Simulation summary

vdW-DF-cx gives B8CoMn [P2/m] (remark: doubtful: it includes the strain energy of another functional's geometry) a formation energy of -0.23 eV per atom.
r²SCAN gives Hf2O9Sr3Zr [P4/mmm] (+1.5% biaxial strain in the (001) plane) a mean electron effective mass of 0.55 electron masses.
GW (G₀W₀@PBE) predicts that SnSiO4 [Cmmm] (+2.25% shear strain between [001] and [010]) has a theoretical smallest direct gap of 4.306 eV.
GGA-PBEsol gives CsLuO6Ti2 [Amm2] a mean electron effective mass of 1.82 electron masses.
PBE+D4 predicts that defect stannite In2Se4Zn [I-42m] has a formation energy of -0.57 eV per atom.
PBE+U predicts that Cr3Li2O8Te [P63mc] has a volume of 10.9 Å³ per atom.
PET-MAD-S 1.6 (machine-learned potential) predicts that a free-standing 2D crystal of CGe (remark: without LO-TO splitting) has a highest zone-center phonon frequency of 847 cm⁻¹.
GGA-PBEsol predicts that Pb4S2SeTe [R3m] (-1% biaxial strain in the (0001) plane) has a theoretical smallest direct gap of 0.520 eV.
GGA-PBE predicts that CHf2N3Nb3Si [Imm2] has a formation energy of -0.94 eV per atom.
SevenNet-0 (machine-learned potential) predicts that CaO4SrTi [I4mm] (-3% biaxial strain in the (001) plane) has an energy relative to the unstrained cell of 19.48 meV/atom and a mean in-plane stress, positive in tension of -8.264 GPa.
r²SCAN gives GeSiW [Cm] (+3% uniaxial strain along [010], other dimensions held) a mean distance to the nearest neighbour of 2.617 Å, a shortest distance from W to its first shell of neighbours of 2.616 Å and a longest distance from W to its first shell of neighbours of 2.729 Å.
MACE-MPA-0 (machine-learned potential) predicts that Al3In3N2P4 [P3m1] has a volume of 19.8 Å³ per atom.
r²SCAN gives a free-standing 2D crystal of MoS4W an ionization potential of 5.99 eV.
r²SCAN0 predicts that GeSbScSe5Sn [P3m1] (+2% biaxial strain in the (0001) plane, other dimensions held) has a theoretical smallest direct gap of 1.714 eV.
revPBE predicts that Be [P63/mmc] has a lowest optical phonon at the zone centre (negative if imaginary) of 457.9 cm⁻¹.
r²SCAN gives B2 CoAl [Pm-3m] a volume of 11.2 Å³ per atom.
GGA-PBE gives TiZr2NbSi4 [Pmmm] a density of states within about 0.2 eV of the Fermi level of 0.494 states/eV per atom.
PBEsol+D3(BJ) gives S3Sb2 [R-3m] (remark: doubtful: the gap is so narrow that the bands may be crossed or inverted) a theoretical smallest direct gap of 0.126 eV. Measurements on S3Sb2 (Pnma) find a smallest direct gap of 1.72 eV (single crystal, optical absorption).
GGA-PBEsol gives HgZnS2 [P3m1] (+3% uniaxial strain along [11-20], other dimensions held) (remark: without LO-TO splitting) a highest zone-center phonon frequency of 313 cm⁻¹.
r²SCAN+D3(BJ) predicts that Se4SnZr [P-3m1] has a theoretical band gap of 0.65 eV.
AM05 predicts that AlBa2NbO6 [Fm-3m] (remark: doubtful) has a mean electron effective mass of 0.94 electron masses.
GGA-PBE gives CoFeNi2 [Pmma] a net magnetic moment of 1.36 μB per atom.
r²SCAN predicts that PbSSnTe [Pmmn] has a volume of 29.5 Å³ per atom.
PBE+D3(BJ) gives S2W [P63/mmc] (+1.2% biaxial strain in the (0001) plane) a lowest optical phonon at the zone centre (negative if imaginary) of 29.48 cm⁻¹, a mean electronic relative permittivity of 11.74 and a long-wavelength refractive index (mean over directions) of 3.427. As measured, unstrained S2W (3R, R3m) has an electronic permittivity of 6.8 (along c, 77 K, derived from reflectance at 0.83 um, liquid-nitrogen temperature). As measured, unstrained S2W (layered, uniaxial, P63/mmc) has a refractive index of 2.44 (at 1550 nm, along c, spectroscopic ellipsometry).
GGA-PBE gives PbZn4S5 [I-4m2] a formation energy of -0.67 eV per atom.
HSE06 predicts that stannite Cu2Se4SnZn has a theoretical smallest direct gap of 0.604 eV. Experimentally, Cu2Se4SnZn (I-4) has a band gap of 1.0 eV.
PET-OMAD-S (machine-learned potential) gives Pb3S2Se [Cmmm] a shear modulus (Hill average) of 24.16 GPa, a Young's modulus (Hill average) of 62.74 GPa, a highest zone-centre vibration of the computed cell of 177.8 cm⁻¹, a Poisson's ratio (Hill average) of 0.298, a longitudinal speed of sound in a polycrystal of 3.253 km/s and a transverse speed of sound in a polycrystal of 1.744 km/s.
vdW-DF predicts that AsB [P63/mmc] (+4.5% uniaxial strain along [11-20], other dimensions held) (remark: without LO-TO splitting) has a highest zone-center phonon frequency of 729 cm⁻¹. Experimentally, unstrained AsB (zinc blende, F-43m) has a highest zone-centre phonon of 698 cm⁻¹ (single crystal, 294 K, Raman spectroscopy).
GGA-PBE gives cubic HfO3Sr [Pm-3m] a density of 7.265 g/cm³, a mean distance to the nearest neighbour of 2.250 Å, a lattice constant a of 4.156 Å and a shortest distance from Hf to another atom of 2.078 Å. In the lab, it shows a = 4.08 Å (E2_1 (perovskite type)). In the lab, HfO3Sr (orthorhombic perovskite, Pnma) shows a density of 7.6 g/cm³.
vdW-DF-C09 gives LiH2N [P42/ncm] a volume of 7.1 Å³ per atom. When LiH2N (I-4) is measured, the volume is 8.15 Å³/atom (diffraction).
GGA-PBEsol gives BaSnTi2O6 [Imm2] a static dielectric constant of 115.6.
GGA-PBE gives Lu4Ti3O12 [R-3] a volume of 11.4 Å³ per atom.